{"formula": "3R-copper indium oxide", "case": "+1.5% [11-20] uniaxial strain", "xc": "HISS", "calculated E_g (direct) [eV]": 3.659, "strain energy per atom [meV atom⁻¹]": 1.525, "axial stress under uniaxial loading (tensile positive) [GPa]": 2.391}
{"formula": "GeSi8C", "sg": "R3m", "case": "+0.5% biaxial strain parallel to (10-10)", "xc": "DFT-PBEsol", "remark": "without LO-TO splitting", "ω_max(Γ) [cm-1]": 718}
{"formula": "In7P2As3Sb2", "sg": "R3m", "case": "-2.25% [1-100] uniaxial strain", "xc": "DFT-HSE06", "calculated energy gap [eV]": 0.00}
{"formula": "cesium hydrogen fluoride", "sg": "R-3m", "xc": "DFT-HSE06", "calculated E_g (direct) [eV]": 8.304}
{"formula": "PtSnWS6", "sg": "Cm", "xc": "r2SCAN+rVV10", "remark": "without LO-TO splitting", "ω_max(Γ) [cm-1]": 373}
{"formula": "CoTa4Si", "sg": "I422", "case": "+1.6% [110] uniaxial strain", "xc": "DFT-PBEsol", "electronic DOS in a window of about ±0.2 eV centered on the Fermi energy [states/eV per atom]": 0.908, "strain energy per atom [meV atom⁻¹]": 3.762, "axial stress under uniaxial loading (tensile positive) [GPa]": 4.731}
{"formula": "Ta2AlScO8", "sg": "Cmmm", "xc": "MACE-MPA-0 (machine-learned potential)", "formation energy [eV atom⁻¹]": -3.18}
{"formula": "monoclinic tungsten diphosphide", "case": "+3% [100] uniaxial strain", "xc": "PET-MAD-S 1.6 (machine-learned potential)", "V/N [Å³/atom]": 14.9, "experimental value": "unstrained WP2 (C2/m): volume = 14.60 Å³/atom (diffraction)"}